Ti₂MoS₅Se (No. 8); rVV10 (remark: without LO-TO splitting); top optical phonon 377 cm⁻¹
WMo₂Ta (No. 123); DFT-LDA (remark: without LO-TO splitting); top optical phonon 266 cm⁻¹
ThSeF₂ (No. 59); r²SCAN (remark: without LO-TO splitting); top optical phonon 400 cm⁻¹
Ni₂CuIn (No. 123); SevenNet-0 (machine-learned potential) (remark: without LO-TO splitting); top optical phonon 233 cm⁻¹
Li₅Pt (No. 189); HISS+SOC (remark: without LO-TO splitting); top optical phonon 460 cm⁻¹
infinite-layer SrCuO₂, +0.75% axial strain in the [100] direction; r²SCAN (remark: without LO-TO splitting); top optical phonon 523 cm⁻¹ [observed: unstrained SrCuO2 (Cmcm): highest zone-centre phonon = 580 cm⁻¹ (single crystal, polarized far-infrared reflectivity fit)]
pyrite-type MgSe₂ (No. 205); GGA-PBEsol (remark: without LO-TO splitting); top optical phonon 266 cm⁻¹
AuInPd (No. 166); r²SCAN (remark: without LO-TO splitting); top optical phonon 172 cm⁻¹
La₄O (No. 221), (110)-plane biaxial strain: -0.8%; HSE (remark: without LO-TO splitting); top optical phonon 247 cm⁻¹
PdNiF6 (R-3); MACE-MPA-0 (machine-learned potential) (remark: without LO-TO splitting); top optical phonon 542 cm⁻¹
ZnSeF (No. 5), +2.4% (001) biaxial strain, out-of-plane dimension fixed; HSE (remark: without LO-TO splitting); top optical phonon 493 cm⁻¹
Sr₂Hf₃O₈ (No. 12); r²SCAN (remark: without LO-TO splitting); top optical phonon 662 cm⁻¹
Cs4ZnP2 (R-3m), +1.6% biaxial strain in the (0001) plane; r²SCAN (remark: without LO-TO splitting); top optical phonon 413 cm⁻¹
FeSnF₆ (No. 148); r²SCAN (remark: without LO-TO splitting); top optical phonon 559 cm⁻¹
TaZr₂Si₃C₆ (No. 156); GGA-PBEsol (remark: without LO-TO splitting); top optical phonon 771 cm⁻¹
Nb3VP4 (P3m1); HSE (remark: without LO-TO splitting); top optical phonon 427 cm⁻¹
In₄PAs₃ (No. 156); GFN1-xTB (tight binding) (remark: without LO-TO splitting); top optical phonon 335 cm⁻¹
CaPdAl₆ (No. 123), (001)-plane biaxial strain: -0.8%; SG4 (remark: without LO-TO splitting); top optical phonon 404 cm⁻¹
AlGa₂N₃ (No. 44); PET-OMAD-S (machine-learned potential) (remark: without LO-TO splitting); top optical phonon 689 cm⁻¹
GaAl2BAs4 (Pmm2); GFN1-xTB (tight binding) (remark: without LO-TO splitting); top optical phonon 548 cm⁻¹
MoRu₃Al₂ (No. 65); HSE (remark: without LO-TO splitting); top optical phonon 348 cm⁻¹
NiCuIn₄ (No. 123); r²SCAN (remark: without LO-TO splitting); top optical phonon 189 cm⁻¹
CuCdGaS₃ (No. 8), (001)-plane biaxial strain: -1.5%; PET-OMAD-S (machine-learned potential) (remark: without LO-TO splitting); top optical phonon 367 cm⁻¹
CdZn₃S₃Se (No. 160), [0001]–[112̄0] shear strain: +1.5%; GGA-PBEsol (remark: without LO-TO splitting); top optical phonon 335 cm⁻¹